First-principles data

- Ag2Ga2SeSTe2 (space group P1): r2SCAN meta-GGA (remark: without LO-TO splitting) highest phonon wavenumber at q = 0 (without LO–TO splitting) 319 cm⁻¹
- Ga2S2Se (space group No. 9), -3% biaxial strain in the (001) plane: PET-OMat-S (machine-learned potential) (remark: without LO-TO splitting) highest phonon wavenumber at q = 0 (without LO–TO splitting) 382 cm⁻¹
- SnCdBr6 (space group No. 148): HSE06 hybrid DFT (remark: without LO-TO splitting) highest phonon wavenumber at q = 0 (without LO–TO splitting) 195 cm⁻¹
- Ga2CuAu4Y (space group No. 123): PET-OMAD-S (machine-learned potential) (remark: without LO-TO splitting) highest phonon wavenumber at q = 0 (without LO–TO splitting) 172 cm⁻¹
- ZrCa6Se8 (space group No. 225), -0.75% biaxial strain in the (001) plane: PET-MAD-S 1.6 (machine-learned potential) (remark: without LO-TO splitting) highest phonon wavenumber at q = 0 (without LO–TO splitting) 273 cm⁻¹
- Sc2TeS (space group No. 160), -1% biaxial strain in the (11-20) plane: PET-OMat-S (machine-learned potential) (remark: without LO-TO splitting) highest phonon wavenumber at q = 0 (without LO–TO splitting) 335 cm⁻¹
- chalcopyrite ZnSnP2 (space group I-42d), -0.8% uniaxial strain along [001]: DFT (PBEsol) (remark: without LO-TO splitting) highest phonon wavenumber at q = 0 (without LO–TO splitting) 351 cm⁻¹
- Ga2In3As5 (space group No. 160): DFT (PBEsol) (remark: without LO-TO splitting) highest phonon wavenumber at q = 0 (without LO–TO splitting) 254 cm⁻¹; vs measured: In0.6Ga0.4As (alloy, F-43m): highest zone-centre phonon 255 cm⁻¹ (far-infrared reflectivity)
- Sn3Si4Ge7 (space group No. 160): DFT (PBEsol) (remark: without LO-TO splitting) highest phonon wavenumber at q = 0 (without LO–TO splitting) 385 cm⁻¹
- Mg2C3 (space group No. 58), -1.2% biaxial strain in the (001) plane: r2SCAN meta-GGA (remark: without LO-TO splitting) highest phonon wavenumber at q = 0 (without LO–TO splitting) 1769 cm⁻¹
- Hg3MgSe4 (space group No. 121): r2SCAN meta-GGA (remark: without LO-TO splitting) highest phonon wavenumber at q = 0 (without LO–TO splitting) 275 cm⁻¹
- GaCu3Sr (space group No. 107): DFT (PBEsol) (remark: without LO-TO splitting) highest phonon wavenumber at q = 0 (without LO–TO splitting) 212 cm⁻¹
- Mo2B3 (space group Imm2): SevenNet-l3i5 (machine-learned potential) (remark: without LO-TO splitting) highest phonon wavenumber at q = 0 (without LO–TO splitting) 747 cm⁻¹
- InAl3AsBi3 (space group No. 38): DFT (PBEsol) (remark: without LO-TO splitting) highest phonon wavenumber at q = 0 (without LO–TO splitting) 317 cm⁻¹
- D019 WCo3 (space group P63/mmc), +3% biaxial strain in the (10-10) plane, other dimensions held: CHGNet 0.3.0 (machine-learned potential) (remark: without LO-TO splitting) highest phonon wavenumber at q = 0 (without LO–TO splitting) 189 cm⁻¹
- TiMoSe4 (space group No. 187): rVV10 (remark: without LO-TO splitting) highest phonon wavenumber at q = 0 (without LO–TO splitting) 309 cm⁻¹
- PtRhIrTi (space group No. 47), -1.5% uniaxial strain along [100]: r2SCAN meta-GGA (remark: without LO-TO splitting) highest phonon wavenumber at q = 0 (without LO–TO splitting) 225 cm⁻¹
- ClBr (space group P21/c): DFT-LDA (remark: without LO-TO splitting) highest phonon wavenumber at q = 0 (without LO–TO splitting) 334 cm⁻¹
- L12 Co3Ti (space group No. 221), +1.2% biaxial strain in the (110) plane: PET-OMat-S (machine-learned potential) (remark: without LO-TO splitting) highest phonon wavenumber at q = 0 (without LO–TO splitting) 279 cm⁻¹
- CaBaPI (space group No. 160): DFT (PBEsol) (remark: without LO-TO splitting) highest phonon wavenumber at q = 0 (without LO–TO splitting) 234 cm⁻¹
- RhNb (space group No. 123), +1.6% biaxial strain in the (100) plane, other dimensions held: HSE06 hybrid DFT (remark: without LO-TO splitting) highest phonon wavenumber at q = 0 (without LO–TO splitting) 204 cm⁻¹
- Cu2CaBaAsP (space group No. 12): MACE-MPA-0 (machine-learned potential) (remark: without LO-TO splitting) highest phonon wavenumber at q = 0 (without LO–TO splitting) 267 cm⁻¹
- MoLiCs2F6 (space group No. 225): Hartree-Fock (remark: without LO-TO splitting) highest phonon wavenumber at q = 0 (without LO–TO splitting) 491 cm⁻¹
- MgHg3S2Te2 (space group Pm), +0.8% biaxial strain in the (001) plane: r2SCAN meta-GGA (remark: without LO-TO splitting) highest phonon wavenumber at q = 0 (without LO–TO splitting) 344 cm⁻¹